Computed values

formula & symmetry & system & functional & remark & mean atomic volume [Å³ per atom] & measured \\
\hline
Hf3NiO & Cmcm & - & DFT-HSE06 & - & 15.5 & - \\
MgGaInO4 & No. 160 & -1.6% biaxial strain in the (0001) plane & optB88-vdW & - & 12.0 & - \\
α-KTe & - & at 0.5 GPa & DFT-PBEsol & doubtful: differences from other cells or methods may come from unequal k-meshes, smearings or other settings & 38.9 & KTe (P-62m) at ambient pressure: volume = 43.66 Å³/atom (diffraction) \\
Cr2NiSn3 & Cmmm & - & DFT-PBEsol & - & 18.5 & - \\
Y2Cu2Cd & Immm & - & PET-OMat-S (machine-learned potential) & - & 21.1 & - \\
Ti4Cu3 & I4/mmm & - & MACE-MPA-0 (machine-learned potential) & - & 14.8 & - \\
Y5LaAs6 & No. 12 & -1% biaxial strain in the (010) plane & PET-MAD-S 1.6 (machine-learned potential) & - & 25.1 & - \\
Ag3Pb2BaO6 & No. 12 & - & DFT-r2SCAN & - & 16.3 & - \\
InCdAg3Au4 & No. 2 & P-1 order with 67% unlike pairs & DFT-PBEsol & - & 17.5 & - \\
Au2CdPbS4 & Pmn21 & - & DFT-r2SCAN & - & 25.1 & - \\
Al2Ga2BP5 & R3m & R3m order with 43% unlike pairs & DFT-PBEsol & - & 18.5 & - \\
In5AlN4P2 & R3 & - & rMS-RPBEl & - & 18.0 & - \\
NbAs2 & No. 12 & -1% biaxial strain in the (100) plane & DFT-r2SCAN & - & 17.9 & unstrained NbAs2 (C2/m): volume = 18.01 Å³/atom (295 K, diffraction) \\
D024 Pt3Ti & No. 194 & +1.5% biaxial strain in the (10-10) plane & DFT-r2SCAN & - & 15.4 & unstrained Pt3Ti (P-3m1): volume = 14.61 Å³/atom (diffraction) \\
Ni3Au2B2 & No. 12 & - & DFT-PBEsol & - & 10.8 & - \\
Pt5Co2Ge3Si5 & No. 160 & - & DFT-PBEsol & - & 15.8 & - \\
Au3Cu2Ge & No. 65 & - & DFT-PBEsol & - & 15.2 & - \\
Kr & No. 229 & - & rVV10 & doubtful: two programs disagree under rVV10 & 43.1 & - \\
SnHgCu2Te4 & No. 39 & - & DFT-r2SCAN & - & 30.3 & - \\
Zr3Se2 & No. 139 & at 4.5 GPa & r²SCAN+D3(BJ) & - & 20.3 & - \\
SnHfSe4 & No. 164 & - & r²SCAN+rVV10 & - & 25.8 & - \\
Ne & No. 229 & - & HSE06+D3 & doubtful: two programs disagree under rVV10 & 18.1 & - \\
GaHf6N & No. 148 & - & DFT-r2SCAN & - & 18.9 & - \\
ZnCa & No. 221 & - & DFT-r2SCAN & - & 24.4 & - \\